DFT results

Q: What does PBEsol give for chalcopyrite AgInS2 in I-42d (-1% uniaxial strain along [110])?
A: The volume is 24 Å³ per atom.
As measured, unstrained AgInS2 (I-42d) has a volume of 24.16 Å³/atom (diffraction).

Q: What does PBEsol give for MgCd2Zn2O5 in P1 (Cm order)?
A: The volume is 13 Å³ per atom.

Task: estimate the r²SCAN+rVV10 result for TiPdS$_2$ in P$\bar{6}$m2.
Answer: volume 18 Å³ per atom

Task: estimate the optB86b-vdW result for TiMoN$_2$ in P$\bar{3}$m1.
Answer: volume 10 Å³ per atom

Task: estimate the r²SCAN+rVV10 result for MoPt$_3$Si$_2$ in P4/mmm.
Answer: volume 14 Å³ per atom

Task: estimate the SevenNet-0 (machine-learned potential) result for AgCuS in Cmcm (-2% biaxial strain parallel to (001)).
Answer: volume 19 Å³ per atom
When unstrained AgCuS (Cmcm) is measured, the volume is 18.00 Å³/atom (diffraction).

Task: estimate the PET-OMat-S (machine-learned potential) result for BaZnO$_2$ in P4/nmm.
Answer: volume 16 Å³ per atom
When BaZnO2 (P3121) is measured, the volume is 16.84 Å³/atom (diffraction).

Task: estimate the SevenNet-0 (machine-learned potential) result for V3HgN2 in P63/mmc.
Answer: volume 12 Å³ per atom

Q: What does r²SCAN give for Pb$_3$Hg$_5$S$_7$Se in P3m1?
A: The volume is 30 Å³ per atom.

Q: What does HSE06 give for Rb$_2$LiAuH$_6$ in I4/mmm ([100] axis strained uniaxially by +0.5%)?
A: The volume is 17 Å³ per atom.

Q: What does PET-MAD-S 1.6 (machine-learned potential) give for Sn$_3$Ge$_{12}$Si in R3m?
A: The volume is 25 Å³ per atom.

Task: estimate the CHGNet 0.3.0+D3(BJ) (machine-learned potential) result for C$_6$H$_{11}$NSe$_5$ in P1 (at a pressure of 2 GPa).
Answer: volume 11 Å³ per atom

Q: What does PBEsol give for Sn$_3$Si in Imm2 (at a pressure of 1 GPa)?
A: The volume is 30 Å³ per atom.

Q: What does LDA give for BaSrAgBi in F-43m (-2% biaxial strain in the (111) plane)?
A: The volume is 31 Å³ per atom.

Q: What does rev-vdW-DF2 give for RhSBr in P3m1?
A: The volume is 20 Å³ per atom.

Q: What does LDA give for Mo$_3$Cr$_5$ in P4/mmm?
A: The volume is 12 Å³ per atom.

Q: What does PET-OMat-S (machine-learned potential) give for Sr$_3$RuFe$_2$O$_9$ in P$\bar{3}$m1 (+0.5% biaxial strain parallel to (11$\bar{2}$0))?
A: The volume is 13 Å³ per atom.

Q: What does PBEsol give for FeAg2ZnO4 in P2/m (spins parallel)?
A: The volume is 12 Å³ per atom.

Task: estimate the r²SCAN result for Li$_2$CuBiS$_4$ in I$\bar{4}$2m.
Answer: volume 21 Å³ per atom

Task: estimate the rVV10 result for C$_{22}$H$_{18}$N$_4$O$_6$S$_2$ in P2$_1$/c.
Answer: volume 10 Å³ per atom
In experiments on it, the volume is 9.99 Å³/atom (123 K, diffraction).

Task: estimate the PBEsol result for WAl$_3$ in I4/mmm.
Answer: volume 15 Å³ per atom

Q: What does r²SCAN+D3(BJ) give for ZnAl$_2$Se$_4$ in R$\bar{3}$m (+2% biaxial strain parallel to (0001))?
A: The volume is 24 Å³ per atom.
Experiment gives unstrained ZnAl2Se4 (I-4) a volume of 23.58 Å³/atom (diffraction).

Q: What does r²SCAN+rVV10 give for MoSn$_2$S$_4$Se$_2$ in C2/m?
A: The volume is 23 Å³ per atom.

Q: What does PET-MAD-S 1.6 (machine-learned potential) give for CdAl$_8$ in I4/mmm?
A: The volume is 17 Å³ per atom.

Q: What does SevenNet-l3i5 (machine-learned potential) give for Zr$_3$AlO in Cmcm (+1% biaxial strain parallel to (001))?
A: The volume is 18 Å³ per atom.

Q: What does HSE12s give for Ba$_2$PdAu$_3$Ga$_4$ in P$\bar{4}$m2?
A: The volume is 23 Å³ per atom.

Task: estimate the PET-MAD-S 1.6 (machine-learned potential) result for Zr2Ti2MoC4 in Cm (-3% biaxial strain in the (001) plane).
Answer: volume 12 Å³ per atom

Q: What does rev-vdW-DF2 give for SeOI2 in Pmmn?
A: The volume is 30 Å³ per atom.

Q: What does MACE-MPA-0 (machine-learned potential) give for V$_2$CoNiSi$_2$ in P$\bar{4}$m2 (+0.5% biaxial strain parallel to (001))?
A: The volume is 14 Å³ per atom.

Q: What does PET-MAD-S 1.6 (machine-learned potential) give for InGaPAs in Pm?
A: The volume is 24 Å³ per atom.

Task: estimate the MACE-MPA-0 (machine-learned potential) result for H-type La$_2$Si$_2$O$_7$ ([010] axis strained uniaxially by -0.8%).
Answer: volume 14 Å³ per atom
In experiments on unstrained La2Si2O7 (P-1), the volume is 13.17 Å³/atom (diffraction).

Task: estimate the PBEsol result for Zr$_4$Pt$_2$NiPd in Pm (-0.8% biaxial strain parallel to (001)).
Answer: volume 18 Å³ per atom